{"compound": "InRh₂Co", "space_group": "Fm3̄m, cubic", "method": "HSE06 hybrid DFT", "remark": "without LO-TO splitting", "highest phonon wavenumber at q = 0 (without LO–TO splitting) [cm-1]": 206}
{"compound": "GeCu₂O₄", "space_group": "C2/c, monoclinic", "system": "[100] axis strained uniaxially by +2.4%", "method": "HSE06 hybrid DFT", "remark": "without LO-TO splitting", "highest phonon wavenumber at q = 0 (without LO–TO splitting) [cm-1]": 798}
{"compound": "TaZrSi", "space_group": "I4/mmm, tetragonal", "system": "[001]–[100] shear strain: +4.5%", "method": "PET-MAD-S 1.6 (machine-learned potential)", "remark": "without LO-TO splitting", "highest phonon wavenumber at q = 0 (without LO–TO splitting) [cm-1]": 331}
{"compound": "In₃Nb₅", "space_group": "Cmmm, orthorhombic", "method": "PET-MAD-S 1.6 (machine-learned potential)", "remark": "without LO-TO splitting", "highest phonon wavenumber at q = 0 (without LO–TO splitting) [cm-1]": 227}
{"compound": "lithium aluminum iodide", "space_group": "I4̄, tetragonal", "system": "-1.5% (100) biaxial strain", "method": "PET-MAD-S 1.6 (machine-learned potential)", "remark": "without LO-TO splitting", "highest phonon wavenumber at q = 0 (without LO–TO splitting) [cm-1]": 336}
{"compound": "TaZrGe₂Si₂", "space_group": "C2/m, monoclinic", "method": "DFT (PBEsol)", "remark": "without LO-TO splitting", "highest phonon wavenumber at q = 0 (without LO–TO splitting) [cm-1]": 283}
{"compound": "HfLiNO", "space_group": "Pmmn, orthorhombic", "method": "MACE-MPA-0+D3(BJ) (machine-learned potential)", "remark": "without LO-TO splitting", "highest phonon wavenumber at q = 0 (without LO–TO splitting) [cm-1]": 587}
{"compound": "RhLiNa₂H₆", "space_group": "P3̄m1, trigonal", "system": "+1.6% (0001) biaxial strain", "method": "r2SCAN meta-GGA", "remark": "without LO-TO splitting", "highest phonon wavenumber at q = 0 (without LO–TO splitting) [cm-1]": 1913}
{"compound": "antimony sesquioxide", "space_group": "P2₁/c, monoclinic", "system": "-3.6% (010) biaxial strain", "measured": "unstrained Sb2O3 (Pccn): highest zone-centre phonon = 683 cm⁻¹ (by Raman scattering)", "method": "PET-OMat-S+D3(BJ) (machine-learned potential)", "remark": "without LO-TO splitting", "highest phonon wavenumber at q = 0 (without LO–TO splitting) [cm-1]": 625}
{"compound": "strontium monoaluminate", "space_group": "Pnma, orthorhombic", "method": "SevenNet-0 (machine-learned potential)", "remark": "without LO-TO splitting", "highest phonon wavenumber at q = 0 (without LO–TO splitting) [cm-1]": 737}
{"compound": "Zn₃Mg₂S₃Se₂", "space_group": "R3m, rhombohedral", "method": "DFT (PBEsol)", "remark": "without LO-TO splitting", "highest phonon wavenumber at q = 0 (without LO–TO splitting) [cm-1]": 384}
{"compound": "AlLu₂ScO₆", "space_group": "C2/m, monoclinic", "method": "DFT (PBEsol)", "remark": "without LO-TO splitting", "highest phonon wavenumber at q = 0 (without LO–TO splitting) [cm-1]": 724}
{"compound": "AlHg₂CuTeS₃", "space_group": "P1, triclinic", "method": "r2SCAN meta-GGA", "remark": "without LO-TO splitting", "highest phonon wavenumber at q = 0 (without LO–TO splitting) [cm-1]": 422}
{"compound": "MgHf3O4", "space_group": "Pm-3m", "method": "r2SCAN meta-GGA", "remark": "without LO-TO splitting", "highest phonon wavenumber at q = 0 (without LO–TO splitting) [cm-1]": 383}
{"compound": "ZnNiLu₂", "space_group": "Fm3̄m, cubic", "method": "DFT (PBEsol)", "remark": "without LO-TO splitting", "highest phonon wavenumber at q = 0 (without LO–TO splitting) [cm-1]": 158}
{"compound": "MoCo2", "space_group": "Immm", "method": "PET-OMat-S (machine-learned potential)", "remark": "without LO-TO splitting", "highest phonon wavenumber at q = 0 (without LO–TO splitting) [cm-1]": 216}
{"compound": "Zn₃Be₂S₄Se", "space_group": "I4̄m2, tetragonal", "method": "HSE06 hybrid DFT", "remark": "without LO-TO splitting", "highest phonon wavenumber at q = 0 (without LO–TO splitting) [cm-1]": 598}
{"compound": "RhAsSe", "space_group": "P2₁3, cubic", "system": "+0.75% (111) biaxial strain", "method": "DFT (PBEsol)", "remark": "without LO-TO splitting", "highest phonon wavenumber at q = 0 (without LO–TO splitting) [cm-1]": 274}
{"compound": "Au₄Tl₂KRbTe₄", "space_group": "C2/m, monoclinic", "method": "r2SCAN meta-GGA", "remark": "without LO-TO splitting", "highest phonon wavenumber at q = 0 (without LO–TO splitting) [cm-1]": 149}
{"compound": "AgScMg₂", "space_group": "P4mm, tetragonal", "method": "DFT (PBEsol)", "remark": "without LO-TO splitting", "highest phonon wavenumber at q = 0 (without LO–TO splitting) [cm-1]": 245}
{"compound": "In₃Hg₃As₂PSe₃", "space_group": "Cm, monoclinic", "system": "+4.5% (010) biaxial strain", "method": "optPBE-vdW", "remark": "without LO-TO splitting", "highest phonon wavenumber at q = 0 (without LO–TO splitting) [cm-1]": 276}
{"compound": "CdZn4Se2Te3", "space_group": "R3m", "system": "+2% uniaxial strain along [1-100], other dimensions held", "method": "DFT (PBEsol)", "remark": "without LO-TO splitting", "highest phonon wavenumber at q = 0 (without LO–TO splitting) [cm-1]": 218}
{"compound": "rutile tin(IV) oxide", "space_group": "P4₂/mnm, tetragonal", "system": "-2% (110) biaxial strain", "measured": "unstrained SnO2 (rutile, P42/mnm): highest zone-centre phonon = 782 cm⁻¹ (single crystal, B2g, Raman active)", "method": "r2SCAN meta-GGA", "remark": "without LO-TO splitting", "highest phonon wavenumber at q = 0 (without LO–TO splitting) [cm-1]": 813}
{"compound": "Hg₄Be₂TeSe₅", "space_group": "Cm, monoclinic", "system": "-3% (001) biaxial strain", "method": "HSE06 hybrid DFT", "remark": "without LO-TO splitting", "highest phonon wavenumber at q = 0 (without LO–TO splitting) [cm-1]": 527}